Ga4SnS7 (Pc): theory against experiment

Density: expt.: 3.757 g/cm³ (monoclinic, calculated from X-ray cell) | calculated: r2SCAN+rVV10 3.76 g/cm³; r²SCAN 3.67 g/cm³
Volume: expt.: 22.91 Å³/atom (293 K, diffraction) | calculated: vdW-DF2 25.75 Å³/atom; LDA 21.81 Å³/atom; r²SCAN 23.48 Å³/atom; optB86b-vdW 23.12 Å³/atom; r2SCAN+D3 22.9 Å³/atom; GGA-PBEsol 22.76 Å³/atom; r2SCANh 23.4 Å³/atom; RPBE 25.98 Å³/atom; PBE0 23.75 Å³/atom; HSEsol 22.76 Å³/atom; GGA-PBE 24.4 Å³/atom; HSE 23.82 Å³/atom; BLYP 26.31 Å³/atom; vdW-DF3-opt2 23.04 Å³/atom
Band gap: expt.: 3.1 eV (monoclinic) | calculated: r2SCAN+rVV10, corrected for spin-orbit coupling 2.74 eV; vdW-DF3-opt2 2.24 eV; GGA-PBE 2.17 eV; B3LYP, on the r2SCAN structure 3.60 eV; an optimally tuned hybrid with spin-orbit coupling, on the r2SCAN structure 3.77 eV; r²SCAN 2.70 eV; rev-vdW-DF2 2.24 eV; PBE0, on the r2SCAN structure 3.93 eV; HLE17 2.85 eV; revM06 4.92 eV; DD-r2SCANH with spin-orbit coupling 3.77 eV; PBEsol with ACBN0's U's, on the r2SCAN structure 2.78 eV; LDA 2.27 eV; PBE0 3.89 eV